First-principles data

PET-OMat-S (machine-learned potential) run on NiW in #123 finished: elastic constant C44 = 147.9 GPa
PBE0 run on anatase-type zirconium(IV) oxide finished: calculated smallest direct gap = 6.581 eV; vs experiment: ZrO2 (monoclinic, P21/c): smallest direct gap 5.3 eV (electron energy loss spectroscopy)
PBE+D3(BJ) run on 1T-stannic selenide, -2% biaxial strain in the (0001) plane finished: lattice constant a = 3.758 Å, lattice constant c = 6.123 Å, density = 6.135 g/cm³, mean distance to the nearest neighbour = 2.706 Å, shortest distance from Sn to its first shell of neighbours = 2.706 Å, longest distance from Sn to its first shell of neighbours = 2.706 Å; vs experiment: unstrained SnSe2 (P-3m1): a = 3.811, c = 6.136 Å (diffraction); unstrained SnSe2 (trigonal, P-3m1): density 6.01 g/cm³
DFT (PBE) run on Ga2AlPAs2 in #44 finished: calculated smallest direct gap = 0.943 eV
DFT (PBEsol) run on TaNb2CN2 in P3m1, +0.5% biaxial strain in the (0001) plane finished: lattice constant a = 2.978 Å, lattice constant c = 8.540 Å, density = 10.30 g/cm³, mean distance to the nearest neighbour = 2.219 Å, shortest distance from Nb to its first shell of neighbours = 2.210 Å, longest distance from Nb to its first shell of neighbours = 2.257 Å
DFT (PBEsol) run on Mg3CdZn2Se6 in #156 finished: hole mass (harmonic mean over directions) = 0.427 m_e, shear modulus (Hill average) = 17.47 GPa, Young's modulus (Hill average) = 47.22 GPa, elastic constant C11 = 77.75 GPa, elastic constant C12 = 42.94 GPa
PET-MAD-S 1.6+D3(BJ) (machine-learned potential) run on GaAlAsSb in #160 finished: formation energy = -0.36 eV per atom
PET-MAD-S 1.6 (machine-learned potential) run on hexagonal gallium monophosphide finished: energy relative to the zinc blende structure = 7.94 meV/atom
DFT (PBEsol) run on YScGaN3 in #44, at 5 GPa finished: lattice constant a = 3.172 Å, lattice constant b = 4.619 Å, lattice constant c = 9.416 Å, density = 5.912 g/cm³, mean distance to the nearest neighbour = 2.178 Å, shortest distance from Sc to its first shell of neighbours = 2.165 Å
DFT (PBE) run on Pr2Pt3Ni6 in #167 finished: volume = 16.4 Å³ per atom
DFT (PBE) run on ordered Hf0.75Ti0.25N in #65, -1% biaxial strain in the (100) plane finished: calculated band gap = 0.00 eV
r2SCAN+rVV10 run on PbSnSSe in #38, +1.6% uniaxial strain along [100] finished: calculated smallest direct gap = 0.986 eV
DFT (LDA) run on 1T-hafnium(IV) selenide in #164 finished: bulk modulus = 40 GPa
DFT (PBE) run on indium oxide fluoride (InOF) in #70 finished: hole mass (harmonic mean over directions) = 0.748 m_e
DFT (LDA) run on aluminium nitride (AlN), +0.8% biaxial strain in the (10-10) plane finished: lowest optical phonon at the zone centre (negative if imaginary) = 238.7 cm⁻¹, mean electronic relative permittivity = 4.440; vs experiment: unstrained AlN (P63mc): electronic permittivity 4.6
DFT (PBEsol) run on Y2SiWO8 in I-4 finished: lattice constant a = 5.029 Å, lattice constant c = 10.89 Å, density = 6.246 g/cm³, mean distance to the nearest neighbour = 1.830 Å, shortest distance from Y to its first shell of neighbours = 2.268 Å, longest distance from Y to its first shell of neighbours = 2.421 Å
HSEsol run on ordered In0.6Al0.4Sb in #44 finished: calculated smallest direct gap = 1.055 eV
DFT (r2SCAN) run on SnGeSe4 in P21/c (remark: doubtful: it includes the strain energy of another functional's geometry) finished: formation energy = -0.11 eV per atom
MACE-MPA-0+D3(BJ) (machine-learned potential) run on TiGeO4 in #113 finished: volume = 10.0 Å³ per atom
DFT (r2SCAN) run on SrSc2PbO6 in P4/mmm, at 2 GPa finished: density of states within about 0.2 eV of the Fermi level = 0.958 states/eV per atom
DFT (PBE) run on CdZn2S3 in #156, +2.4% biaxial strain in the (0001) plane (remark: without LO-TO splitting) finished: highest zone-center phonon = 316 cm⁻¹
PET-OMAD-S (machine-learned potential) run on WN in P63mc, started as wurtzite finished: volume = 11.5 Å³ per atom; vs experiment: WN (P-6m2): volume 10.23 Å³/atom (diffraction)
DFT (PBE) run on ScGa2BP4 in #6, at 4 GPa finished: calculated band gap = 0.58 eV
DFT (PBE) run on PtPdNi2Si4 in #6, +1.2% biaxial strain in the (100) plane finished: density of states within about 0.4 eV of the Fermi level = 0.288 states/eV per atom
DFT (LDA) run on TaWCo4 in #216, no spin (remark: doubtful: it includes the strain energy of another functional's geometry) finished: energy relative to the ferromagnetic start = -2.45 meV per Co atom
DFT (PBEsol) run on LaNd3Zr4O14 in R-3m finished: volume = 13.7 Å³ per atom
PBE+D3 run on Cs2Au2Br5F in #42 finished: hole mass (harmonic mean over directions) = 0.248 m_e
LAK run on ordered SnS0.5Se0.5, 2D form, on the lattice of Ge2SSe finished: hole mass (harmonic mean over directions) = 0.208 m_e
PET-OMat-S (machine-learned potential) run on Tl3AsSe2S in Cm, +1.5% biaxial strain in the (001) plane finished: energy relative to the unstrained cell = 0.436 meV/atom, mean in-plane stress, positive in tension = 0.142 GPa
PW91 run on rocksalt indium mononitride in #225 finished: volume = 12.9 Å³ per atom; vs experiment: InN (P63mc): volume 15.39 Å³/atom (diffraction)
MACE-MPA-0 (machine-learned potential) run on ordered TiSi0.625Ge0.375 in #6 finished: volume = 15.2 Å³ per atom
PET-OMat-S+D3(BJ) (machine-learned potential) run on InB3N4 in #44 (remark: without LO-TO splitting) finished: highest zone-center phonon = 1612 cm⁻¹